Calculated properties

B1 CdO
functional: DFT-PBE
average volume per atom: 13.7 Å³ per atom
measured: volume = 12.95 Å³/atom (diffraction)

GeSi3 [R3m], neutral Si vacancy (next to 1 Ge and 3 Si), 28-atom cell
functional: DFT-PBEsol
remark: doubtful: the moment doesn't fit the electron count, so bands are partly filled on this k-mesh
total spin magnetic moment of the cell: 0.667 Bohr magnetons
max. atomic spin moment ms: 0.034 Bohr magnetons

O6 Pb2 Ti1 Zr1 [No. 38]
functional: DFT-PBEsol
a-axis lattice constant: 7.928 angstrom
b: 5.769 angstrom
lattice parameter c: 5.942 angstrom

Ga1 In1 Mg1 O4 (11-20) surface [No. 160], 6.8 Å thick film
functional: DFT (LDA)
E_vac − E_CBM: 4.73 eV

Nb1 S2 [No. 194]
functional: DFT-PBEsol
density of states N(E) averaged over approximately EF ± 0.2 eV: 0.848 states/eV per atom

Ga3 Li1 Na2 S3 Se3 [No. 157]
functional: rSCAN
calculated minimum direct band gap: 1.798 eV

Al4 Ga1 P5 [No. 44], neutral Al vacancy defect (Vac_Al) (site 1 of 2), supercell size: 30 atoms
functional: PBEsol+D3
remark: doubtful: the moment doesn't fit the electron count, so bands are partly filled on this k-mesh
total spin magnetic moment of the cell: 1.222 Bohr magnetons
max. atomic spin moment ms: 0.283 Bohr magnetons

Al1 Br2 N2 Nb1 [No. 6], two-dimensional (2D) nanosheet, 2-layer stack
functional: HSE06@PBE
remark: doubtful
E_vac − E_CBM: 3.80 eV